{"formula": "CoZr₂", "sg": "I4/mcm", "xc": "r2SCAN meta-GGA", "bulk modulus [GPa]": 108, "expt.": "bulk modulus = 100 GPa (tetragonal CuAl2-type, 303 K, high-pressure synchrotron XRD)"}
{"formula": "interface of AlGaN (56.25% Al) with InAlN (12.5% In) (substrate: ZnO(0001))", "xc": "HSE06 with spin–orbit coupling", "electron barrier from the first layer into the second [eV]": 0.0225, "calculated first layer's gap [eV]": 3.95, "calculated second layer's gap [eV]": 4.15}